Calculations on Ge3S2Se [P-3m1, #164] with r2SCAN meta-GGA (remark: without LO-TO splitting) yield a highest optical phonon frequency at Γ of 252 cm⁻¹.
Calculations on TaMg7 [Fm-3m, #225] with EAM (force field) (remark: without LO-TO splitting) yield a highest optical phonon frequency at Γ of 294 cm⁻¹.
Calculations on PtCdF6 [R-3m, #166] with GGA-PBEsol (remark: without LO-TO splitting) yield a highest optical phonon frequency at Γ of 585 cm⁻¹.
With GFN1-xTB (tight binding), we obtain for hexagonal GaN (-0.75% biaxial strain in the (0001) plane) (remark: without LO-TO splitting) a highest optical phonon frequency at Γ of 464 cm⁻¹. Measurements on unstrained GaN (P63mc) find a highest zone-centre phonon of 692 cm⁻¹ (300 K, inelastic x-ray scattering).
With PET-MAD-S 1.6+D3(BJ) (machine-learned potential), we obtain for Ga6P4SbAs [Pm] (remark: without LO-TO splitting) a highest optical phonon frequency at Γ of 372 cm⁻¹.
Calculations on CaPbS2 [R-3m] with SevenNet-0 (machine-learned potential) (remark: without LO-TO splitting) yield a highest optical phonon frequency at Γ of 255 cm⁻¹.
Calculations on Ta6WB7 [C2/m] with MACE-MPA-0 (machine-learned potential) (remark: without LO-TO splitting) yield a highest optical phonon frequency at Γ of 664 cm⁻¹.
Calculations on GaAlP2 [R3m] with PET-OMat-S (machine-learned potential) (remark: without LO-TO splitting) yield a highest optical phonon frequency at Γ of 441 cm⁻¹.
Calculations on Na3Cl2Br [I4/mmm, #139] (+3% biaxial strain in the (110) plane) with PW91 (remark: without LO-TO splitting) yield a highest optical phonon frequency at Γ of 183 cm⁻¹.
Calculations on α-Sn with GGA-PBEsol (remark: without LO-TO splitting) yield a highest optical phonon frequency at Γ of 183 cm⁻¹. Experimentally, Sn (alpha (diamond cubic), Fd-3m) has a highest zone-centre phonon of 196.7 cm⁻¹ (film, 300 K, Raman mapping).
Calculations on Cs3LuBr6 [Fm-3m] with PET-OMAD-S (machine-learned potential) (remark: without LO-TO splitting) yield a highest optical phonon frequency at Γ of 161 cm⁻¹.
With GGA-PBE, we obtain for a two-dimensional crystal of SnSe2 (+2.4% biaxial strain in its plane) (remark: without LO-TO splitting) a highest optical phonon frequency at Γ of 238 cm⁻¹.
Calculations on LuTaO4 [P-4m2] with GGA-PBEsol (remark: without LO-TO splitting) yield a highest optical phonon frequency at Γ of 672 cm⁻¹.
With SevenNet-l3i5 (machine-learned potential), we obtain for Mg2GeSiO6 [R3, #146] (remark: without LO-TO splitting) a highest optical phonon frequency at Γ of 721 cm⁻¹.
With MACE-MPA-0 (machine-learned potential), we obtain for Hg4SSe2Te [P3m1, #156] (remark: without LO-TO splitting) a highest optical phonon frequency at Γ of 227 cm⁻¹.
With GGA-PBE, we obtain for Al3AsSb2 [P3m1] (-3% biaxial strain in the (11-20) plane) (remark: without LO-TO splitting) a highest optical phonon frequency at Γ of 363 cm⁻¹.
Calculations on VAlSe4 [I-4, #82] with PET-OMAD-S+D3(BJ) (machine-learned potential) (remark: without LO-TO splitting) yield a highest optical phonon frequency at Γ of 388 cm⁻¹.
With GGA-PBE, we obtain for KLuTi2O6 [Amm2] (remark: without LO-TO splitting) a highest optical phonon frequency at Γ of 743 cm⁻¹.
Calculations on ScAlB2N4 [P3m1] with PET-OMat-S (machine-learned potential) (remark: without LO-TO splitting) yield a highest optical phonon frequency at Γ of 1154 cm⁻¹.
Calculations on CdBaF4 [R-3m, #166] with PET-MAD-S 1.6 (machine-learned potential) (remark: without LO-TO splitting) yield a highest optical phonon frequency at Γ of 343 cm⁻¹.
Calculations on rock-salt BaO [Fm-3m] (at 4 GPa) with rigid-ion Morse (force field) (remark: without LO-TO splitting) yield a highest optical phonon frequency at Γ of 307 cm⁻¹. In experiments on BaO (Fm-3m) at ambient pressure, the highest zone-centre phonon is 146 cm⁻¹ (infrared TO mode).
Calculations on B2 ZnY with GGA-PBEsol (remark: without LO-TO splitting) yield a highest optical phonon frequency at Γ of 149 cm⁻¹.
With DFT-LDA, we obtain for CsAu [Pm-3m] (on the lattice of RbAu) (remark: without LO-TO splitting) a highest optical phonon frequency at Γ of 85 cm⁻¹.
With GFN1-xTB (tight binding), we obtain for Ge7Sn [P3m1, #156] (+1.5% biaxial strain in the (0001) plane) (remark: without LO-TO splitting) a highest optical phonon frequency at Γ of 250 cm⁻¹. When Ge0.875Sn0.125 (alloy, diamond cubic, biaxially strained, Fd-3m) is measured, the highest zone-centre phonon is 295 cm⁻¹ (film, 125 K, Raman spectroscopy).